Simulation summary

Task: estimate the DFT (PBE) result for Ti3V3Ge5 (C2/m).
Answer: maximum site-projected spin moment 0.000 μB

Q: What does DFT (PBEsol) give for Mg4La2NdAg4 (Immm)?
A: The maximum site-projected spin moment is 3.278 μB.

Measurements on UPtGa5 (P4/mmm) find an ordered moment of 0.25 μB (for U).
Task: estimate the r2SCAN meta-GGA result for UPtGa5 (P4/mmm) (remark: not the ground state; doubtful).
Answer: maximum site-projected spin moment 1.226 μB

Task: estimate the r2SCAN+SOC result for RbCeS2 (R-3m) (+6.75% [11-20]/[0001] shear strain).
Answer: maximum site-projected spin moment 0.974 μB and maximum on-site orbital magnetic moment (absolute value) 0.190 μB

Task: estimate the DFT (PBEsol) result for CoNi5Cu4 (P4/mmm) (uniaxial strain ε = -1.6% along [100]).
Answer: maximum site-projected spin moment 1.646 μB, strain energy 2.177 meV/atom and uniaxial stress (tension positive) -4.092 GPa

When CuF2 (P21/c) is measured, the ordered moment is 0.75 μB (for Cu, at 1.9 K, by neutron diffraction, on a powder).
Q: What does rMGGAC give for CuF2 (Cmce) (on the lattice of AuF2)?
A: The maximum site-projected spin moment is 0.844 μB.

Task: estimate the r2SCAN meta-GGA result for Mn6S4SeTe (Cm) (+1.5% uniaxial strain along [001], other dimensions held) (remark: not the ground state).
Answer: maximum site-projected spin moment 4.541 μB

Q: What does DFT-LDA give for Cs2MnFeC6N6 (Fm-3m)?
A: The maximum site-projected spin moment is 4.733 μB.

Task: estimate the DFT (PBEsol) result for SrCu3Ge4O12 (Im-3).
Answer: maximum site-projected spin moment 0.607 μB

Task: estimate the HISS result for CrNi3Te4 (R3m) (all spins aligned parallel).
Answer: maximum site-projected spin moment 3.353 μB

Task: estimate the PBEsol+U result for BaNiO2 (P3121) (↑↑↓ spin order).
Answer: maximum site-projected spin moment 1.678 μB

Q: What does r2SCAN meta-GGA give for Na3PuO4 (Fmmm) (under biaxial strain of +3.6% in the (001) plane)?
A: The maximum site-projected spin moment is 3.448 μB.

Task: estimate the HSE12s result for KMn2F7 (Cmmm).
Answer: maximum site-projected spin moment 3.518 μB

Task: estimate the PBE+U result for Pb2CdV6O18 (R3m).
Answer: maximum site-projected spin moment 0.000 μB

Task: estimate the mTASK result for Tl3MnCl5 (I4/mcm).
Answer: maximum site-projected spin moment 4.601 μB

Q: What does MS-PBEl give for ScFeCr2O6 (R3) (remark: not the ground state)?
A: The maximum site-projected spin moment is 4.130 μB.

Task: estimate the LDA+SOC result for MnPdP (Pmmn) (spins up-down-up-down).
Answer: maximum site-projected spin moment 0.000 μB

Task: estimate the rSCAN result for BaAgCrTe3 (P21/m) (moments aligned ferromagnetically).
Answer: maximum site-projected spin moment 3.403 μB

Task: estimate the HSE06 hybrid DFT result for Cd3MnTe4 (R3m) (moments aligned ferromagnetically).
Answer: maximum site-projected spin moment 4.528 μB

Experiment gives Ba2LuRuO6 (Fm-3m) an ordered moment of 2.06 μB (powder, for Ru, neutron diffraction).
Q: What does DFT-LDA give for Ba2LuRuO6 (Fm-3m)?
A: The maximum site-projected spin moment is 1.751 μB.

Task: estimate the r2SCAN meta-GGA result for UNCl (P4/nmm) (+3% uniaxial strain along [001]).
Answer: maximum site-projected spin moment 1.979 μB

Experimentally, MnPt3 (Pm-3m) has an ordered moment of 3.6 μB (for Mn).
Task: estimate the AM05 result for L12 MnPt3 (Pm-3m) (spins up-up-down-down).
Answer: maximum site-projected spin moment 3.593 μB

Q: What does r2SCAN meta-GGA give for AgFeTi3O8 (Cm)?
A: The maximum site-projected spin moment is 4.050 μB.

Task: estimate the HSE06 hybrid DFT result for Cs2CrBr6 (Fm-3m) (uniaxial strain ε = +3% along [110]).
Answer: maximum site-projected spin moment 3.051 μB